Task: estimate the r2SCAN+rVV10, from the optical spectrum result for 1T'-TaTe2 (C2/m).
Answer: conduction-electron plasma energy 2.30 eV
Measurements on it find a plasma energy of 2.83 eV (in the basal plane, 300 K, ab-plane reflectance).